Compound & Space group & Case & Theory & Calculated smallest direct gap [eV] & experiment \\
\hline
GaP & No. 166 & - & GGA-PBEsol & 1.146 & GaP (phase not stated): smallest direct gap 2.77 eV (4 K) \\
AlBN$_{2}$ & No. 187 & - & HSE & 3.596 & - \\
HfSnSi$_{2}$O$_{8}$ & No. 119 & (001) biaxial strain, ε$_{∥}$ = -1.5%, ε$_{⊥}$ = 0 & LDA & 3.092 & - \\
LuGaAl$_{2}$O$_{6}$ & No. 146 & - & TPSS & 4.307 & - \\
TaNbV$_{2}$O$_{10}$ & No. 38 & biaxially strained by +1% in the (001) plane & GGA-PBE & 1.729 & - \\
In$_{4}$GaP$_{4}$As & No. 44 & - & LDA & 0.372 & - \\
Ruddlesden-Popper Sr$_{2}$SnO$_{4}$ & No. 139 & biaxially strained by +1.5% in the (001) plane & GW (G0W0@PBE) & 4.400 & unstrained Sr2SnO4 (Cmce): optical gap 4.6 eV (roughly, at an unstated temperature, by optical absorption) \\
Ba2TiSnO6 & P4/mmm & - & HSE & 4.356 & - \\